| Formula | Symmetry | Method | Remark | Calculated bandgap [eV] | lab value |
|---|---|---|---|---|---|
| monoclinic MgPu2I6 | C2/m, No. 12 | HSE06 hybrid DFT | - | 1.00 | - |
| AgCr3O8 | C2/m | HSE06 hybrid DFT | - | 2.39 | - |
| copper molybdate-III | - | HSE06 hybrid DFT | - | 3.22 | - |
| BaCu4Te3 | Cmcm | HSE06 hybrid DFT | - | 0.51 | - |
| monoclinic AgCuP2O6 | C2/c, No. 15 | HSE06 hybrid DFT | - | 3.32 | - |
| tetragonal K2TaPN4 | I-4, No. 82 | r2SCAN meta-GGA | - | 3.38 | - |
| rhombohedral Rb2InGaF6 | R-3, No. 148 | HSE06 hybrid DFT | - | 4.58 | - |
| hexagonal CsNpTe2 | P6_3/mmc, No. 194 | HSE06 hybrid DFT | - | 1.43 | - |
| Li2CeAcSe4 | P2/m | HSE06 hybrid DFT | - | 2.45 | - |
| monoclinic C8H8Cu2N8 | P2_1/c, No. 14 | HSE06 hybrid DFT | - | 4.09 | - |
| monoclinic Li3DyY2S6 | C2/m, No. 12 | HSE06 hybrid DFT | 4f levels left out | 2.88 | - |
| Sc6Si2SeS3 | C2/m | r2SCAN meta-GGA | - | 0.00 | - |
| hexagonal Y2CuGeBi | P6_3/mmc, No. 194 | HSE06 hybrid DFT | - | 0.00 | - |
| monoclinic CAS2 | P2_1, No. 4 | HSE06 hybrid DFT | - | 6.63 | - |
| monoclinic YAgSnTe3 | P2_1/m, No. 11 | HSE06 hybrid DFT | - | 1.28 | - |
| tetragonal ZnAuTe2 | I-42d, No. 122 | HSE06 hybrid DFT | - | 0.00 | - |
| SnSe | I4/m | HSE06 hybrid DFT | - | 1.30 | SnSe (orthorhombic (GeS-type, Pnma)): band gap 0.99 eV (single crystal, 20 K, x-polarised optical absorption) |
| monoclinic SbAs3Se6 | P2_1/m, No. 11 | HSE06 hybrid DFT | - | 0.94 | - |
| rhombohedral Li4PmTm3Te8 | R-3m, No. 166 | r²SCAN+rVV10 | 4f levels left out | 1.24 | - |
| trigonal Pa3TeBr7 | P3m1, No. 156 | HSE06 hybrid DFT | - | 0.64 | - |
| tetragonal ZrRh4Zn2Sn | P4/mmm, No. 123 | HSE06 hybrid DFT | - | 0.00 | - |
| rhombohedral Ba3Ni7Al2 | R-3m, No. 166 | r2SCAN meta-GGA | - | 0.00 | - |
| monoclinic Cs2SrFeBr6 | C2/m, No. 12 | HSE06 hybrid DFT | - | 3.85 | - |
| monoclinic C19H13BrO2 | P2_1, No. 4 | r²SCAN+rVV10 | - | 2.88 | - |